Computed values

At the GLLB-SC level, a sheet of Bi2As2Se3TeS2 (on the lattice of Bi2Sb2Se3TeS2) shows a calculated lowest direct bandgap of 1.101 eV.
At the PBE+U level, AgFeF4 (Cmmm) (-1.5% uniaxial strain along [100]) shows an atomic volume of 15.1 Å³/atom.
At the CHGNet 0.3.0 (machine-learned potential) level, trigonal ordered Cd0.25Zn0.75Te (P3m1, no. 156) (+1.2% biaxial strain in the (0001) plane) shows an atomic volume of 31.4 Å³/atom.
According to PBEsol, tetragonal PbSrGe2O6 (P4/mmm, no. 123) (+1.5% uniaxial strain along [001]) has a N(E) within ~0.2 eV of E_F of 0.012 states/eV per atom, an energy relative to the unstrained structure of 1.657 meV per atom and a uniaxial stress (tension positive) of 3.257 GPa.
According to PBE+D3(BJ), a two-dimensional structure of ordered Bi2S1.5Te1.5 (+2.4% biaxial strain in its plane) has an energy relative to the unstrained structure of 8.688 meV per atom and an average in-plane stress (tensile positive) of 1.812 N/m.
At the PBE level, a two-dimensional structure of ordered WSe1.5Te0.5 (+1.6% biaxial strain in its plane) (remark: doubtful) shows a conduction band minimum below the vacuum level of 3.59 eV.
Experimentally, Au (Fm-3m) has a bulk modulus of 173.5 GPa (single crystal, from literature single-crystal elastic constants). At the TPSS level, Au (Fm-3m) shows an incompressibility of 166 GPa.
Experiment gives MgF2 (P42/mnm) a band gap of 12.2 eV. According to GW (G0W0 from PBE), fluorite-type MgF2 has a calculated energy band gap of 9.92 eV.
According to PBE+D3(BJ), monoclinic ordered MoSe0.25S1.75 (Cm, no. 8) (+2.25% biaxial strain in the (001) plane) has a direction-averaged hole mass m_h (harmonic mean) of 0.797 m0, an energy relative to the unstrained structure of 6.800 meV per atom and a mean in-plane stress (negative in compression) of 2.784 GPa.
In experiments on unstrained CdS (P63mc), the electronic permittivity is 5.2 and the refractive index is 2.48 (at 630 nm). According to PBEsol, wurtzite CdS (P63mc) (+2.4% biaxial strain in the (0001) plane, other dimensions held) (remark: doubtful) has an average ε_∞ of 6.397 and a long-wavelength index of refraction (isotropic average) of 2.529.
According to PET-OMat-S (machine-learned potential), a two-dimensional structure of Sb2Te3 (+0.8% uniaxial strain along a shortest lattice vector) (remark: without LO-TO splitting) has an ω_max(Γ) of 168 1/cm.
At the PBE level, BeFeNi2 (P4/mmm) (+2.25% biaxial strain in the (001) plane, other dimensions held) shows a net magnetic moment μ of 0.83 μ_B/atom.
At the PBE+U level, trigonal ordered Mg0.25Cd0.5Zn0.25O (P3m1, no. 156) (-4.5% biaxial strain in the (0001) plane, other dimensions held) (remark: doubtful: the gap is so narrow that the bands may be crossed or inverted) shows a calculated lowest direct bandgap of 0.055 eV.
At the optB86b-vdW level, ZrPtS2Se2 (Pm) (on the lattice of TiPtS2Se2) shows a calculated energy band gap of 0.22 eV.
As measured, TaN (ε, hexagonal, P-62m) has a band gap of 0 eV (a metal, no gap). According to r2SCAN, zincblende TaN has a calculated energy band gap of 0.00 eV.
At the LDA level, triclinic ordered Al0.5Ga0.5As (P1, no. 1) (remark: doubtful: it includes the strain energy of another functional's geometry) shows a ΔE relative to the P3m1 configuration of 0.425 meV per atom.
At the vdW-DF2 level, NiO2 (R-3m) (started as C2/m) shows a heat of formation of -0.92 eV atom⁻¹.
According to LDA, hexagonal WHfN2 (P-6m2, no. 187) (+2% biaxial strain in the (10-10) plane) has a cell length c of 5.920 Å, a density of 14.91 g/cm^3, an average nearest-neighbor distance of 2.176 Å, a minimum first-shell coordination distance d_min of Hf of 2.320 Å, a longest Hf bond length in the first coordination shell of 2.353 Å and a relative change in the (10-10) interplanar spacing of -1.165 %.
At the HSE06 level, a two-dimensional structure of ZrHf2S6 shows a calculated lowest direct bandgap of 2.075 eV.
At the SevenNet-0 (machine-learned potential) level, rhombohedral Pt3Co3Fe2 (R-3m, no. 166) shows a minimum optical phonon frequency ω_min at the Γ point (imaginary modes negative) of 42.84 1/cm.
At the SevenNet-0 (machine-learned potential) level, rhombohedral Ti2NiFeO6 (R3, no. 146) (+2% biaxial strain in the (0001) plane, other dimensions held) shows an energy relative to the unstrained structure of 8.990 meV per atom and a mean in-plane stress (negative in compression) of 6.698 GPa.
At the AM05 level, Na2GeO3 (Cmc21) shows a m_e* of 0.43 m0.
At the PET-OMat-S+D3(BJ) (machine-learned potential) level, monoclinic ordered InSe0.625S0.375 (Cm, no. 8) shows an incompressibility of 28 GPa.
According to r2SCAN, hexagonal Al3Ta2C4 (P6_3/mmc, no. 194) (at 2.5 GPa) has a unit-cell edge length a of 3.272 Å, a cell length c of 21.40 Å, a density of 8.219 g/cm^3, an average nearest-neighbor distance of 2.045 Å, a minimum first-shell coordination distance d_min of Ta of 2.201 Å and a longest Ta bond length in the first coordination shell of 2.436 Å.
According to PBE, rhombohedral ordered Sn0.5Ge0.5 (R-3m, no. 166) (+1.5% uniaxial strain along [11-20]) has a unit-cell edge length a of 4.392 Å, a cell length c of 21.45 Å, a density of 5.269 g/cm^3, an average nearest-neighbor distance of 2.596 Å, a minimum first-shell coordination distance d_min of Ge of 2.502 Å and a longest Ge bond length in the first coordination shell of 2.701 Å.
According to r2SCAN, orthorhombic B4Al2P5As (Pmm2, no. 25) (remark: doubtful: the gap is so narrow that the bands may be inverted) has a direction-averaged hole mass m_h (harmonic mean) of 0.402 m0.
Experiment gives unstrained TiBaO3 (Amm2) a volume of 12.87 Å³/atom (diffraction). According to PBE, orthorhombic TiBaO3 (Amm2, no. 38) (-0.5% biaxial strain in the (001) plane) has an atomic volume of 13.4 Å³/atom.
At the r2SCAN level, trigonal Ga5InP3As3 (P3m1, no. 156) (at 1.5 GPa) shows a calculated energy band gap of 1.27 eV.
At the SevenNet-l3i5 (machine-learned potential) level, cubic TlO4F (F-43m, no. 216) (remark: without LO-TO splitting) shows an ω_max(Γ) of 1086 1/cm.
At the r2SCAN level, In3GaSe2S2 (P3m1) shows a calculated lowest direct bandgap of 0.916 eV.
According to LAK, monoclinic Ti2WHf3N6 (C2/m, no. 12) (remark: doubtful: it includes the strain energy of another functional's geometry) has a heat of formation of -1.47 eV atom⁻¹.
At the LDA level, orthorhombic SnSiO3 (Amm2, no. 38) shows an atomic volume of 12.7 Å³/atom.